PBE+D3 run on CuAu-ordered Ga2PAs, +1.5% biaxial strain in the (001) plane finished: atomic volume = 22.5 Å^3/atom
DFT (LDA) run on rhombohedral Sr2NH (space group R-3m, no. 166) finished: atomic volume = 18.6 Å^3/atom
DFT-PBEsol run on MgSiO3 (space group R-3c) finished: atomic volume = 10.4 Å^3/atom [expt.: MgSiO3 (Pbca): volume 10.39 Å³/atom (diffraction)]
PET-OMAD-S (machine-learned potential) run on WGeSi (space group I4mm) finished: atomic volume = 14.1 Å^3/atom
AM05 run on zinc-blende CdSe (space group F-43m, no. 216) finished: atomic volume = 28.7 Å^3/atom [expt.: CdSe (P63mc): volume 28.05 Å³/atom (diffraction)]
DFT-PBEsol run on Pb2MgS2Se (space group P-3m1) finished: atomic volume = 23.8 Å^3/atom
DFT-PBE run on argutite (GeO2), at 1.5 GPa finished: atomic volume = 9.7 Å^3/atom [expt.: GeO2 (P42/mnm) at ambient pressure: volume 9.23 Å³/atom (diffraction)]
DFT-PBEsol run on lithium niobite (LiNbO2) finished: atomic volume = 9.4 Å^3/atom [expt.: volume 9.66 Å³/atom (diffraction)]